Calculated properties

PtCoCu₂ [R3m, rhombohedral] | SevenNet-l3i5 (machine-learned potential) | ΔEf: 0.03 eV atom⁻¹
In3Ga5N4As4 [P3m1], -1.5% uniaxial strain along [1-100] | DFT-PBE | cell volume per atom: 19.0 Å3/atom
Ni₂PAsS₂ [P2₁, monoclinic], under biaxial strain of -1% in the (001) plane | DFT-PBE | maximum first-shell bond length around arsenic: 2.395 Å | εzz (z normal to the (001) plane): 0.666 %
SnReS₃Se [P3m1, trigonal] | r2SCAN+D3(BJ) | density ρ: 6.379 g/cm^3 | mean nearest-neighbour (NN) spacing: 2.512 Å | unit-cell edge length a: 3.454 Å | c-axis lattice parameter: 12.10 Å | average nearest-neighbor distance at the 6-coordinate Re site: 2.474 Å
CuMgS₂ [P6̄m2, hexagonal] | MACE-MPA-0 (machine-learned potential) | cell volume per atom: 19.8 Å3/atom
wurtzite GaP [P6₃mc, hexagonal], +1% axial strain along [112̄0] at fixed cross-section | GW (G0W0@PBE) | calculated Eg: 1.99 eV; vs measured: GaP (wurtzite, P63mc): band gap 2.13 eV (nanostructure, 4 K)
TbN [Fm-3m], +1.6% uniaxial strain along [111], other dimensions held | DFT-PBE | mean nearest-neighbour (NN) spacing: 2.467 Å | shortest center-to-vertex distance in the Tb coordination polyhedron: 2.467 Å | maximum first-shell bond length around terbium: 2.467 Å
ZrSnS4, sheet, +1% biaxial strain in its plane | DFT-PBE | conduction-band effective mass: 0.40 mₑ
Ruddlesden-Popper Sr₂TiO₄ [I4/mmm, tetragonal], under biaxial strain of -1% in the (110) plane | DFT-PBE | calculated Eg: 1.95 eV; vs measured: unstrained Sr2TiO4 (I4/mmm): band gap 3.52 eV (powder, 295 K, diffuse reflectance)
Ba₄BiSb [I4mm, tetragonal], under biaxial strain of -1.6% in the (001) plane | DFT-PBE | DOS near EF (about ±0.2 eV): 0.654 states/eV per atom | E_strain: 3.008 meV atom⁻¹ | mean in-plane stress (negative in compression): -0.659 GPa
GaAlBAs₃ [P6₃mc, hexagonal] | PBE+D3(BJ) | cell volume per atom: 17.8 Å3/atom
TiSi₇C₈ [P3m1, trigonal] | PBE0 | calculated Eg: 2.23 eV
SrAg4SbBi [R3m] | DFT-PBEsol | cell volume per atom: 23.1 Å3/atom
ScSbSeTe₂, isolated sheet | hybrid DFT (HSE06) | calculated minimum direct band gap: 1.364 eV
W₂Mo₂SeS₇ [Cm, monoclinic] | DFT-PBE (remark: doubtful) | conduction-band effective mass: 0.56 mₑ
PbGeSi [P3m1, trigonal], in the SnGeSi lattice | DFT-PBEsol | DOS near EF (about ±0.4 eV): 0.186 states/eV per atom